First-principles data

formula	space group	system	functional	remark	result	measured
Si1 Sn1 Te1	P4/nmm	+2.4% biaxial strain in the (001) plane, other dimensions held	rev-vdW-DF2	doubtful	energy relative to the unstrained cell 10.88 meV/atom	-
wurtzite aluminum monophosphide	P63mc	-1.2% biaxial strain in the (11-20) plane	WC	-	hole mass (harmonic mean over directions) 0.498 m_e; energy relative to the unstrained cell 3.111 meV/atom; mean in-plane stress, positive in tension -2.010 GPa	-
Ga5Al5C6P2	P3m1	-	MACE-MPA-0 (machine-learned potential)	-	energy of formation 0.14 eV/atom	-
Al2 Ga1 N4 Sc1	P4mm	-	GGA-PBEsol	-	volume 9.5 Å³/atom	-
Se4 Sn1 Zr1	-	2D sheet	RPBE	-	work function 5.87 eV	-
S1 Se3 W2	-	2D sheet	Stillinger-Weber (force field)	-	mean in-plane Young's modulus of the sheet 123.6 N/m	-
magnesium germanium nitride	R3m	-1% biaxial strain in the (0001) plane	LAK	-	volume 11.9 Å³/atom	-
Ge1 S1 Se1 Sn1	Pmc21	-	LDA	-	energy of formation -0.37 eV/atom	-
O4 Ru1 Ta1	P21/c	-	MACE-MPA-0 (machine-learned potential)	-	bulk modulus 250 GPa	-
Mn1 Mo1 O4	Cmmm	-	r²SCAN	-	largest spin moment on one atom 3.759 μB	-
rutile hafnium(IV) oxide	P42/mnm	-	GW (G₀W₀@PBE)	-	calculated band gap 5.52 eV	HfO2 (P21/c): band gap 5.9 eV
FeNiO2	C2/m	-	GGA-PBEsol	-	shortest distance from O to its first shell of neighbours 2.052 Å; longest distance from O to its first shell of neighbours 2.113 Å	-
Co3Pt3Ni2	Pmm2	-	LDA	-	density of states within about 0.2 eV of the Fermi level 1.237 states/eV per atom; spin polarisation near the Fermi level -54.75 %; largest spin moment on one atom 1.707 μB	-
4H-SiC	P63mc	+1.6% biaxial strain in the (11-20) plane	GFN1-xTB (tight binding)	-	mean electron mass 0.54 m_e	unstrained SiC (4H, P63mc): electron mass 0.4 m_e (per valley with 3 valleys, used for Richardson constant on (0001))
Hf1 S8 Zr3	C2/m	-	GGA-PBEsol	-	density 5.337 g/cm³; mean distance to the nearest neighbour 2.532 Å; lattice constant a 14.74 Å; lattice constant b 4.691 Å; lattice constant c 6.384 Å; β of the conventional cell 91.90 °	-
Cu2 O2 Pb1	C2/c	-	GGA-PBE	-	lattice constant a 8.267 Å; lattice constant b 8.443 Å; lattice constant c 6.109 Å; density 7.745 g/cm³; mean distance to the nearest neighbour 1.960 Å; β of the conventional cell 132.6 °	a = 8.223, b = 8.289, c = 6.015 Å (diffraction, on the paper's own axes)
Co2 F8 Lu1 Na1	I422	-	PBE+U	-	energy of formation -3.15 eV/atom	-
zirconium(IV) oxide	P42/nmc	-2.4% biaxial strain in the (001) plane	GGA-PBEsol	-	lattice constant a 3.501 Å; lattice constant c 5.237 Å; density 6.376 g/cm³; mean distance to the nearest neighbour 2.053 Å; shortest distance from Zr to its first shell of neighbours 2.053 Å; longest distance from Zr to its first shell of neighbours 2.053 Å	unstrained ZrO2 (tetragonal, P42/nmc): a = 5.11 Å (face-centred fluorite-type cell), density 6.1 g/cm³
epsilon-Ag3Sn	Pmmn	+2.4% biaxial strain in the (001) plane, other dimensions held	GGA-PBEsol	-	mean in-plane stress, positive in tension 4.497 GPa	-
rutile titanium(IV) oxide	-	+0.75% biaxial strain in the (001) plane	PBE0	-	calculated band gap 4.02 eV	unstrained TiO2 (rutile, P42/mnm): band gap 3.0 eV (direct)
α-manganous sulfide	Fm-3m	-	LDA	not the ground state	net moment 2.09 μB/atom	-
HfTiS4	Pc	-	PET-MAD-S 1.6 (machine-learned potential)	-	energy of formation -1.50 eV/atom	-
N2 Nb1 Ta1	P-6	+3% biaxial strain in the (0001) plane	GGA-PBEsol	-	volume 11.7 Å³/atom	-
Mo1 Si4 W1	P2	-0.8% biaxial strain in the (010) plane	SevenNet-0 (machine-learned potential)	-	volume 13.5 Å³/atom	-